First-principles data

Compound, Symmetry, Case, Theory, Remark, Result, experiment
rutile-type NiF2, -, "neutral F-site vacancy (VF), 24-atom supercell", PBE0, doubtful, calculated widest gap near the Fermi level 2.455 eV, undoped NiF2 (P42/mnm): band gap 9.0 eV
Al3Ga2InAs6, #1, "neutral interstitial O (O_i), 24-atom supercell", PBEsol, -, calculated widest gap near the Fermi level 0.687 eV; calculated gap between filled and empty levels 0.687 eV, -
MoSSe, #6, "Sb at the Se position (SbSe) (site 2 of 4), 1 in every 8 substituted", LDA, -, calculated widest gap near the Fermi level 0.360 eV; calculated gap between filled and empty levels 0.000 eV, "MoSSe (P3m1): optical gap 1.68 eV (film, 1 layer, photoluminescence)"
LiGeTaO5, #15, -, PBE+U, -, calculated widest gap near the Fermi level 3.752 eV; calculated gap between filled and empty levels 3.752 eV, -
Zr2GeSiO8, I-4, "neutral Si-on-Zr antisite (site 1 of 2), 24-atom cell", PBE, -, calculated widest gap near the Fermi level 2.784 eV; calculated gap between filled and empty levels 2.784 eV, -
ordered GaSe0.875S0.125, #1, "neutral Se-site vacancy (VSe) (site 6 of 7), 32-atom supercell", HSE06@PBE, doubtful, calculated widest gap near the Fermi level 0.683 eV, -
La2TiBiO6, R3, "Zr substituting for Ti, 1 in 4", HSEsol, -, calculated widest gap near the Fermi level 1.693 eV; calculated gap between filled and empty levels 1.461 eV; net spin moment of the cell 4 μB; largest spin moment on one atom 0.117 μB, -
GeBi3SbTe7, P3m1, "Se substituting for Te (site 6 of 7), 1 in 21", HSE06@PBE, -, calculated widest gap near the Fermi level 0.550 eV; calculated gap between filled and empty levels 0.550 eV, -